{"formula": "CrRh2Pt", "sg": "C2/m", "xc": "PBEsol", "net magnetization [Bohr magnetons per atom]": 0.41}
{"formula": "gamma-Ge₂SiN₄", "case": "+2% equibiaxial strain in (111)", "xc": "r²SCAN", "lowest zone-center optical phonon frequency (negative if imaginary) [1/cm]": 140.5, "average κ_L at room temperature [W/mK]": 34.88, "lattice thermal conductivity perpendicular to the c axis at room temperature [W/mK]": 33.51, "κ_L,c(300 K) [W/mK]": 37.60, "average κ_L at room temperature (isotopically pure) [W/mK]": 36.74}
{"formula": "gold gallium aluminum antimonide Au₃GaAlSb₅", "sg": "R3m", "xc": "PET-OMAD-S (machine-learned potential)", "compression modulus [GPa]": 58}
{"formula": "BaAgSn₃ intermetallic", "sg": "I4mm", "xc": "AM05", "electronic density of states near the Fermi level (within about 0.2 eV) [states/eV per atom]": 0.266}
{"formula": "Cd5SeTe4", "sg": "I-4m2", "xc": "r²SCAN+D3(BJ)+SOC", "calculated min. direct gap [eV]": 0.808, "measured": "Cd5SeTe4 (alloy, F-43m): band gap = 1.43 eV (photoluminescence)"}
{"formula": "La2CoRhSi6", "sg": "Amm2", "xc": "MACE-MPA-0 (machine-learned potential)", "formation energy from the elements [eV/atom]": -0.77}
{"formula": "rock-salt TaC", "sg": "Fm-3m", "case": "+3% uniaxial strain along [111], other dimensions held", "xc": "N12", "electronic density of states near the Fermi level (within about 0.2 eV) [states/eV per atom]": 0.313, "⟨v_F⟩ [10⁵ m/s]": 9.414, "energy relative to the unstrained structure [meV atom⁻¹]": 16.60, "uniaxial stress (tension positive) [GPa]": 16.99}
{"formula": "NbMo intermetallic", "sg": "Fd3̄m", "xc": "r²SCAN-L", "electronic density of states near the Fermi level (within about 0.2 eV) [states/eV per atom]": 0.672, "⟨v_F⟩ [10⁵ m/s]": 7.354}
{"formula": "strontium gallium tantalate", "sg": "C2/m", "case": "fixed Sr₂InTaO₆ cell", "xc": "TPSSh", "calculated band-gap energy [eV]": 4.76}
{"formula": "zirconium orthogermanate", "sg": "I4̄m2", "xc": "r²SCAN", "volume per atom [Å³/atom]": 12.4, "measured": "ZrGeO4 (I41/a): volume = 10.41 Å³/atom (diffraction)"}
{"formula": "Mg₆LaTi intermetallic", "sg": "P4/mmm", "xc": "PBEsol", "remark": "not the ground state", "volume per atom [Å³/atom]": 23.0}
{"formula": "hafnium scandium nitride Hf₂ScN", "sg": "P6₃/mmc", "case": "uniaxial strain ε = -2.4% along [112̄0]", "xc": "PET-OMAD-S (machine-learned potential)", "lowest zone-center optical phonon frequency (negative if imaginary) [1/cm]": 34.67}
{"formula": "LiAgAl2Se4", "sg": "I-42m", "case": "+5.4% shear strain between [110] and [001]", "xc": "HSE06", "calculated band-gap energy [eV]": 2.54}
{"formula": "Sn₂SiS₃Se₃", "sg": "P3m1", "xc": "HSE06+D3(BJ)", "compression modulus [GPa]": 44}
{"formula": "CaNi3Al2", "sg": "P6/mmm", "xc": "LDA", "volume per atom [Å³/atom]": 14.2}
{"formula": "magnesium boronitride", "sg": "P4/mmm", "case": "uniaxial strain ε = -2.4% along [001]", "xc": "r²SCAN", "remark": "without LO-TO splitting", "highest phonon wavenumber at q = 0 (without LO–TO splitting) [1/cm]": 1801}
{"formula": "lanthanum fluoroselenide", "sg": "R3̄m", "xc": "AM05", "CBM effective mass [m0]": 0.79}
{"formula": "La₂Rh₄NiPdB₂", "sg": "I4/mmm", "case": "uniaxial strain ε = -1.5% along [001]", "xc": "SCAN+rVV10", "electronic density of states near the Fermi level (within about 0.2 eV) [states/eV per atom]": 0.147}
{"formula": "cubic diamond (carbon)", "case": "+1.5% equibiaxial strain in (110)", "xc": "LDA", "volume per atom [Å³/atom]": 5.7, "measured": "unstrained C (Fd-3m): volume = 5.67 Å³/atom (diffraction)"}
{"formula": "SnGe7", "sg": "I-42m", "xc": "WC", "remark": "doubtful: it includes the strain energy of another functional's geometry", "formation energy from the elements [eV/atom]": 0.02}
{"formula": "cesium potassium molybdenum iodide Cs₂KMoI₆", "sg": "Fm3̄m", "xc": "PBEsol+SOC", "net magnetization [Bohr magnetons per atom]": 0.30}
{"formula": "tantalum niobium arsenide TaNbAs₄", "sg": "Cm", "case": "uniaxial strain ε = +1.5% along [001]", "xc": "MACE-MPA-0 (machine-learned potential)", "volume per atom [Å³/atom]": 18.3}
{"formula": "strontium aluminum niobate", "sg": "I4/m", "case": "uniaxial strain ε = -1.2% along [110]", "xc": "HSE06", "calculated band-gap energy [eV]": 4.58}
{"formula": "cesium cadmium hydride Cs₃CdH₅", "sg": "I4/mcm", "xc": "PBEsol", "static dielectric constant κ": 9.2}